| Crystal | Symmetry | Case | Method | Remark | Result | observed |
|---|---|---|---|---|---|---|
| M-yttrium tantalate | - | Y-site Pd, substituted fraction x = 1/4 | r2SCAN | doubtful | calculated widest gap near the Fermi level 2.071 eV | undoped YTaO4 (C2/c): optical gap 5.0 eV (single crystal, absorption edge from Tauc plots of polarized transmittance) |
| Fe4Co | P-3m1 | (10-10) surface, 4.2 Å film | PBEsol | doubtful | density of states within about 0.2 eV of the Fermi level 1.389 states/eV per atom; spin polarisation near the Fermi level -8.43 %; largest spin moment on one atom 2.767 μB | - |
| 1T-platinum disulfide | - | Pt-site Li, substituted fraction x = 1/9 | r²SCAN+D3(BJ) | doubtful: the k-mesh, or the interpolation on it, may be too coarse | lattice constant c 4.851 Å | - |
| Al3CuNiPdY3 | P3, trigonal | neutral Ni antisite on the Al site, 27 atoms per supercell | vdW-DF-C09 | - | density of states within about 0.4 eV of the Fermi level 0.719 states/eV per atom | - |
| magnesium cyanamide | P6_3/mmc, hexagonal | Mg-site In, substituted fraction x = 1/18 | PBEsol | doubtful | substitution energy 4.01 eV | - |
| digallium pentatelluride | Cmc2_1, orthorhombic | nanosheet, 1 ML | HSE12s | - | electron affinity 3.84 eV | - |
| Co5V4 | I4/mmm, tetragonal | - | MEAM (force field) | - | bulk modulus 175 GPa | - |
| TaW2MoP4 | P-6m2 | - | PBEsol | - | lowest optical phonon at the zone centre (negative if imaginary) 98.38 cm⁻¹ | - |
| strontium oxide | P6_3/mmc, hexagonal | - | HSE06 | - | volume 20.2 Å³/atom | SrO (Fm-3m): volume 17.01 Å³/atom (diffraction) |
| Sn6CuAu3Pd2(110) surface | C2/m, monoclinic | thickness t = 12.3 Å | r2SCAN | - | mean distance to the nearest neighbour 2.688 Å; distance between the film's outermost nuclei 11.39 Å; shortest distance between two atoms 2.639 Å | - |
| HgCd2MgS4 | P3m1, trigonal | neutral S antisite on the Hg site, 32 atoms per supercell | LDA | - | calculated widest gap near the Fermi level 0.666 eV; calculated gap between filled and empty levels 0.666 eV | - |
| CrLiGe2O6 | C2/c, monoclinic | - | HSE06 | - | net moment 0.30 μB/atom | - |
| LaPtAuGa2 | P4/nmm | (110) surface, 6.6 Å film | HSE06 | - | density of states within about 0.2 eV of the Fermi level 0.509 states/eV per atom | - |
| Ga2AgSe4 | I-4, tetragonal | - | LDA | - | density of states within about 0.4 eV of the Fermi level 0.620 states/eV per atom | - |
| BaYPt2P2 | P-3m1 | (11-20) surface, 6.2 Å film | HSE12s | doubtful: it includes the strain energy of another functional's geometry | surface energy 1.19 J/m2 | - |
| IrSiTe(001) surface | P2_1/c, monoclinic | thickness t = 11.6 Å | LAK | - | work function 4.56 eV | - |
| NbTa2TiC4(100) surface | I-4m2, tetragonal | thickness t = 4.4 Å | rev-vdW-DF2 | - | work function 3.71 eV | - |
| CsPdCl3 | Ibam | Cu substituting for Pd, 1 in 8 | HSE06 | - | calculated gap between filled and empty levels 2.831 eV; net spin moment of the cell 1 μB; largest spin moment on one atom 0.602 μB | - |
| CrCa3N3(001) surface | Cmcm, orthorhombic | thickness t = 5.0 Å | LDA | - | net moment 0.14 μB/atom | - |
| Hg2ZnCdSe3Te | Cm, monoclinic | - | Stillinger-Weber (force field) | - | bulk modulus 54 GPa | - |
| Ti3Ir2NiInAl2 | Amm2 | neutral Ti vacancy (site 2 of 2), 27-atom cell, from the pure elements | r²SCAN+rVV10 | - | defect formation energy 3.40 eV | - |
| Sn2Ni4Sr(101) surface | I4/mcm, tetragonal | thickness t = 10.9 Å | PBEsol | - | work function 3.75 eV | - |
| β-Y2Si2O7 | C2/m | Pd substituting for Y, 1 in 6 | evGW0@r²SCAN | - | calculated gap between filled and empty levels 3.435 eV | - |
| Al4Pt3IrY2 | P-4m2, tetragonal | Y-site La, substituted fraction x = 1/8 | PBEsol | - | substitution energy 0.15 eV | - |
| AlIn3N3P(010) surface | Cm, monoclinic | thickness t = 7.1 Å | PET-OMat-S (machine-learned potential) | - | surface energy 0.93 J/m2 | - |
| Mo2V | - | film, in (010) orientation,, ~11 Å slab cut parallel to the {110} planes of the cubic parent structure | r2SCAN | - | work function 4.63 eV | - |
| SnSe3(100) surface | P2_1/m, monoclinic | thickness t = 11.1 Å | HSEsol | - | ionization energy 4.99 eV | - |
| BiInCuCo(110) surface | Pmc2_1, orthorhombic | thickness t = 6.4 Å | WC | - | work function 3.87 eV | - |
| Ti4TaNb3C8 | C2/m | neutral Nb vacancy (site 1 of 2), 48-atom cell, from the pure elements | r2SCAN | - | defect formation energy 5.80 eV | - |
| platinum ditelluride | P6_3mc, hexagonal | - | rev-vdW-DF2 | doubtful: it includes the strain energy of another functional's geometry | energy of formation -0.29 eV/atom | PtTe2 (P-3m1): formation enthalpy -14 kcal/mol (298 K) |
| Pd26Nb9Ge | I4/mmm, tetragonal | - | r2SCAN | - | lattice constant a 11.70 Å; lattice constant c 8.039 Å | - |
| BiInCsH(11-20) surface | P3m1, trigonal | thickness t = 4.8 Å | PBEsol | - | ionization energy 3.88 eV | - |